Calculated properties

1. WZr6 (R-3): EAM (force field) volume per atom 21.7 Å3/atom
2. NbS2 (R-3m), +1.2% biaxial strain in the (0001) plane: r2SCAN+D3(BJ) volume per atom 20.2 Å3/atom
3. Ga3AlPBi3 (Pmm2): MACE-MPA-0 (machine-learned potential) volume per atom 29.4 Å3/atom
4. CoFe2Zr3 (P4/mmm): SevenNet-l3i5 (machine-learned potential) volume per atom 16.1 Å3/atom
5. C14H10N4O4 (P-1), at 1 GPa: r2SCAN+rVV10 volume per atom 9.4 Å3/atom; vs experiment: C14H10N4O4 (P-1) at ambient pressure: volume 10.53 Å³/atom (298 K, diffraction)
6. RuAg (P4/mmm): AM05 volume per atom 15.0 Å3/atom
7. Mn2Ti3AlS8 (R-3m): HISS volume per atom 19.7 Å3/atom
8. W3MoO12 (Pmm2), at 12 GPa: CHGNet 0.3.0 (machine-learned potential) volume per atom 13.6 Å3/atom
9. Ag2GeS3 (Imm2): GGA-PBEsol volume per atom 21.6 Å3/atom; vs experiment: Ag2GeS3 (Cmc21): volume 22.06 Å³/atom (diffraction)
10. ordered Mg0.25Hg0.75S (R3m): HSE volume per atom 25.2 Å3/atom
11. CoRu (R-3m), at 9 GPa: MACE-MPA-0 (machine-learned potential) volume per atom 12.2 Å3/atom
12. Rb2AgBr7 (I4/mmm): GGA-PBEsol volume per atom 34.2 Å3/atom
13. In3P2Sb (I4/mmm), under 3 GPa pressure: HSE volume per atom 22.3 Å3/atom
14. ZnAg2SiO4 (Pc), -0.8% isotropic strain within the (001) plane: r²SCAN volume per atom 12.9 Å3/atom; vs experiment: unstrained ZnAg2SiO4 (Pc): volume 12.98 Å³/atom (diffraction)
15. MoV2O8 (Cmm2): r²SCAN volume per atom 13.0 Å3/atom; vs experiment: volume 13.18 Å³/atom (diffraction)
16. HfTi2Cu4Si4 (Imm2), +1% biaxial strain in the (010) plane: r²SCAN volume per atom 14.1 Å3/atom
17. C6H7N3OS (P21/c), under 4 GPa pressure: rVV10 (remark: doubtful: the cell isn't fully relaxed) volume per atom 8.7 Å3/atom; vs experiment: C6H7N3OS (P21/c) at ambient pressure: volume 10.88 Å³/atom (293 K, diffraction)
18. Nb3Pd (Pm-3n): TM volume per atom 17.1 Å3/atom
19. Ba6MgPbO2 (Fm-3m): PET-MAD-S 1.6 (machine-learned potential) volume per atom 33.5 Å3/atom
20. AlHf3N2 (Immm): PET-OMAD-S (machine-learned potential) volume per atom 14.4 Å3/atom
21. Hf2SnS2Se4 (P3m1), at 1 GPa: HSE06+D3 volume per atom 23.9 Å3/atom
22. MoHfTi2C4 (C2/m), +0.75% isotropic strain within the (001) plane: GGA-PBEsol volume per atom 10.6 Å3/atom
23. BiCo2O6 (P-31m): PET-OMat-S (machine-learned potential) volume per atom 10.9 Å3/atom
24. Ca2CrO3Cl (P4/nmm): PET-OMat-S+D3(BJ) (machine-learned potential) volume per atom 14.2 Å3/atom
25. Hf4CrC2N3 (I4mm): SevenNet-l3i5 (machine-learned potential) (remark: not the ground state) volume per atom 11.7 Å3/atom
26. GaIn5Sb6 (C222): GGA-PBEsol volume per atom 33.6 Å3/atom
27. Ba2InKBr6 (R3): GGA-PBEsol volume per atom 40.9 Å3/atom
28. IrPtBa2Sb2 (P-6m2): OFR2 volume per atom 28.7 Å3/atom
29. Al4NiCuRu2 (P4mm): HISS+SOC volume per atom 12.7 Å3/atom
30. Sn3Nb2SSe9 (P3m1): r2SCAN+rVV10 volume per atom 24.3 Å3/atom
31. Bi2CdPb2 (I4/mmm): LDA volume per atom 33.7 Å3/atom
32. Rh2Ni2WNb (Imm2): r²SCAN volume per atom 13.7 Å3/atom